Computed values

Task: estimate the vdW-DF2 result for L10 FePd.
Answer: magnetization M 1.60 Bohr magnetons per atom
In experiments on Fe0.5Pd0.5 (alloy, Fm-3m), the saturation moment per atom is 1.586 μB.

Task: estimate the PET-OMat-S (machine-learned potential) result for Ga3Y [Pm-3m].
Answer: longitudinal wave speed cL in a polycrystal 4.065 km/s, isotropic aggregate VS 2.268 km/s and θD from the mean sound velocity 278.0 K